Computed values

Na3Fr2BrCl4 (Cm, #8); DFT-PBEsol; B_0 18 GPa
Zn3SrSi (I4mm, #107); HISS (remark: doubtful); electronic DOS in a window of about ±0.2 eV centered on the Fermi energy 0.231 states/eV per atom
MoV2HfO6 (R3, #146); r2SCAN+D3(BJ) (remark: doubtful); magnetic moment per atom 0.20 μ_B/atom
BaKSb (F-43m, #216); DFT-HSE06; theoretical smallest valence-to-conduction band gap at the same k-point 1.961 eV; Hill-averaged shear modulus G_H 10.34 GPa; polycrystalline Young's modulus (Hill) 26.54 GPa; c11 37.27 GPa; c12 11.91 GPa; c44 9.02 GPa
Nb7Ta (I4/mmm); DFT-HSE06; electronic DOS in a window of about ±0.2 eV centered on the Fermi energy 1.157 states/eV per atom
ZrNb2CN2 (Imm2); SOGGA; heat of formation -1.26 eV/atom
NbZrGeS6 (P3m1, #156); rVV10; lowest optical phonon frequency at Γ (imaginary shown as negative) 27.03 cm^-1
SnIn2AgAu2 (P-4m2, #115), ε_biax = -0.75% in the (001) plane; DFT-PBEsol (remark: doubtful); energy difference ΔE with respect to the unstrained lattice 0.261 meV/atom
FeTaF6 (Fm-3m); r2SCAN+rVV10; electronic DOS in a window of about ±0.2 eV centered on the Fermi energy 0.604 states/eV per atom; spin polarization P close to the Fermi level -100 %; largest atomic spin magnetic moment 3.473 Bohr magnetons
GaBiAg2Te4 (I-4, #82); DFT (LDA); lowest optical phonon frequency at Γ (imaginary shown as negative) 20.37 cm^-1
Zn2Hg5S7 (I-4m2, #119); PET-OMat-S (machine-learned potential); mean atomic volume 24.9 A^3/atom
VMo2N3 (R32); OFR2; mean atomic volume 9.5 A^3/atom
HfTa5Ti2 (I4/mmm, #139); optB88-vdW; electronic DOS in a window of about ±0.2 eV centered on the Fermi energy 1.774 states/eV per atom
GaIr2Hf (I4/mmm, #139), ε_biax = -1.6% in the (001) plane; DFT-r2SCAN; length of lattice vector a 4.121 Å; unit cell dimension c 7.225 Å; crystal density 17.12 g/cc; avg. NN distance r_NN 2.740 Å; minimum distance from Hf to its nearest neighbors 2.740 Å; d_max from Hf to its first coordination shell 2.914 Å
SnS (tin monosulfide) (Pnma, #62), uniaxial [001] strain of +2.4%; MS0; mean atomic volume 25.3 A^3/atom; vs measured: unstrained SnS (Pnma): volume = 24.54 Å³/atom (diffraction)
zinc-blende AlP (F-43m), -1% uniaxial strain along [110]; DD-r2SCANH; theoretical smallest valence-to-conduction band gap at the same k-point 4.527 eV; vs measured: unstrained AlP (F-43m): smallest direct gap = 3.56 eV (300 K)